DFT results

With GW (G₀W₀@PBEsol), we obtain for GeSiS₂Se₂ (C2) (+0.5% [001] uniaxial strain) a computed smallest direct gap of 2.946 eV.

Calculations on BaMgSeTe (R3m) with PBEsol yield a computed smallest direct gap of 1.740 eV.

With PBEsol+D3, we obtain for Cd₅ZnS₅Se (P31m) a computed smallest direct gap of 1.286 eV.

With GW (G₀W₀@PBEsol), we obtain for AlGa3P4 (P-43m) (+2.4% biaxial strain in the (001) plane) a computed smallest direct gap of 1.763 eV.

With GW (G₀W₀@PBE), we obtain for PbSiC₂ (P3m1) (biaxial ε∥ = -1.5%, (101̄0) plane) a computed smallest direct gap of 1.308 eV.

Calculations on Zn₂SeTe (P3m1) (biaxially strained by +3% in the (0001) plane, cell otherwise fixed) with HSE06@PBE yield a computed smallest direct gap of 1.274 eV. Experimentally, unstrained ZnSe0.5Te0.5 (alloy, F-43m) has a band gap of 2.3 eV.

Calculations on B1 YN with HSE06 yield a computed smallest direct gap of 1.477 eV. Experiment gives it a smallest direct gap of 1.45 eV (powder, optical absorption edge).

With HSE06@PBE, we obtain for Au₃SbS₃ (R3c) a computed smallest direct gap of 1.638 eV.

Calculations on NaLaSn₂O₆ (Fm3̄m) (pressurized to 10 GPa) with PBE yield a computed smallest direct gap of 2.484 eV.

Calculations on SnHfO4 (I41md) with HSE06@PBE yield a computed smallest direct gap of 3.762 eV.

With PBEsol, we obtain for MgZnSiO₄ (Imma) a computed smallest direct gap of 3.086 eV.

Calculations on InGa2Al3As6 (Pm) (+1.5% shear strain between [010] and [001]) with HSE06@PBE yield a computed smallest direct gap of 1.472 eV.

With r2SCAN, we obtain for Y₂ScAlN₄ (P2/m) a computed smallest direct gap of 0.685 eV.

With GW (G₀W₀@PBE), we obtain for BN (F-43m) (at 4.5 GPa) a computed smallest direct gap of 11.05 eV. Experiment gives BN (hexagonal (layered), P63/mmc) a smallest direct gap of 6.42 eV (film, 300 K, photocurrent excitation spectroscopy).

With PBEsol, we obtain for HfSiO₄ (C2/m) a computed smallest direct gap of 4.828 eV.

With GW (G₀W₀@PBE), we obtain for anatase-type ZrO2 (I41/amd) (-2% biaxial strain in the (110) plane) a computed smallest direct gap of 5.775 eV. In experiments on unstrained ZrO2 (monoclinic, P21/c), the smallest direct gap is 5.3 eV (electron energy loss spectroscopy).